PBEsol predicts that tetragonal scheelite BiVO4 (+1% uniaxial deformation along [001]) (remark: without LO-TO splitting) has a top optical phonon of 809 cm⁻¹. Experiment gives unstrained BiVO4 (monoclinic, C2/c) a highest zone-centre phonon of 825 cm⁻¹ (powder, Raman spectroscopy).

PET-MAD-S 1.6 (machine-learned potential) gives In3Al3P5N [P3m1] (remark: without LO-TO splitting) a top optical phonon of 710 cm⁻¹.